Computed values

Bi₂₄PdTe₂₃Se₂₄ in No. 1 | r2SCAN+rVV10 | theoretical density: 7.12 g/cc | energy relative to competing phases: 72 meV/atom | cohesive energy (E_coh): 2.88 eV per atom
periclase (magnesium oxide) | derived from HSE06, and from the study of doping limits (r2SCAN, against HSE06's band edges) | energy difference between the n-type and p-type doping limits: 5.88 eV
Ta2GaC MAX phase in P63/mmc, (0001) surface | r2SCAN meta-GGA (remark: on the Ta side of (0001), next to Ta) | DFT-r2SCAN reaction barrier for NH₃ dissociation from the adsorbed molecular precursor: 0.78 eV | E_FS(NH₃ dissociation, adjacent fragments, r²SCAN): -2.37 eV | transition-state energy E_TS for dissociative adsorption of NH₃ (r²SCAN): -0.244 eV
CoNi in Pmma | r2SCAN meta-GGA | computed E_gap: 0.0 eV
Ba3Nb2O2(PO4)4 in P-1 | r2SCAN meta-GGA | theoretical density: 4.08 g/cc | energy relative to competing phases: -5 meV/atom | cohesive energy (E_coh): 6.02 eV per atom
Hf₄SnC₃ in No. 194 | r2SCAN+rVV10 | theoretical density: 12.19 g/cc | energy relative to competing phases: 0 meV/atom | cohesive energy (E_coh): 7.69 eV per atom | DOS at E_F: 0.27 per eV per atom
Ba₃CaZn₂ in No. 99 | r2SCAN+rVV10 | elongation ratio of the Wulff shape: 1 | flatness of the minimum-surface-energy crystal shape: 1.396 | percentage area of the main crystallographic form in the equilibrium habit: 31 % | ⟨γ⟩_Wulff: 0.47 J/m² | ΔE_f (5 nm particle): 0.024 eV per atom | sphericity (Wulff construction): 0.90
LaZnGeO in P4/nmm | r2SCAN meta-GGA | magnetic moment: 0.0 μ_B/atom
monoclinic Li2ZrO3 in C2/c | r2SCAN0 | ΔH_f: -3.0 eV per atom; vs experiment: formation enthalpy = -1762 kJ/mol (298 K, Kubaschewski's thermochemical tables)
CoAlSi in P21/m, (010) surface, no spin | r2SCAN meta-GGA | surface energy per unit area: 1.7 J/m²
PrGeBi in No. 63, (130) facet | r2SCAN+rVV10 | surface energy per unit area: 0.9 J/m²
NdPa₂O₆ in No. 164 | HSE06 hybrid DFT (remark: 4f levels left out) | computed E_gap: 0.9 eV
Ta₄AlC₃ MAX phase, (0001) facet | PET-MAD, on structures that it relaxed and DFT didn't (remark: on the Ta side of (0001), with the saddle 1.26 eV below the gas) | energy barrier for dissociating gaseous CO on the surface from a machine learning force field (MLFF), with structures optimised by the same model: 0.00 eV
Cu₂CdGeTe₄ in No. 31 | r2SCAN+rVV10 | volume: 28 Å³ per atom
Sr₇Mg₁₆CdP₁₆ in No. 8 | r2SCANh | magnetic moment: 0.0 μ_B/atom
barium stannate in No. 15 | r2SCAN meta-GGA | high-frequency dielectric constant: 3.23 | min ω_opt(Γ): 62 cm⁻¹ | highest optical phonon frequency for q → 0 including the nonanalytic term: 760 cm⁻¹; vs experiment: BaSnO3 (cubic perovskite, Pm-3m): electronic permittivity = 4.3 (single crystal, 300 K, spectroscopic ellipsometry)
Li4P2O7 in P-1 | r2SCAN meta-GGA | ΔH_f: -2.5 eV per atom
Zr₃Cu₄Ge₂ in No. 189 | r2SCAN+rVV10 | ΔH_f: -0.5 eV per atom
AuCu3-type YSn₃ in No. 221, (111) facet | r2SCAN meta-GGA | surface energy per unit area: 0.4 J/m²
L12 Fe3Pt in Pm-3m, neutral Fe vacancy, Fe-rich | r2SCAN meta-GGA | formation energy E_f: 1.3 eV
Sc₅GeS₄ in No. 87 | r2SCAN meta-GGA | volume: 18 Å³ per atom
Na₃B₅O₈S in No. 14, (101) facet | r2SCAN meta-GGA | surface energy per unit area: 0.6 J/m²
TmAgTe₂ in No. 156, (01-12) facet | r2SCAN+rVV10 | surface energy per unit area: 0.4 J/m²
V₁₅Si₈O₅₂(AsO₄) in No. 146 | r2SCAN meta-GGA | magnetic moment: 0.0 μ_B/atom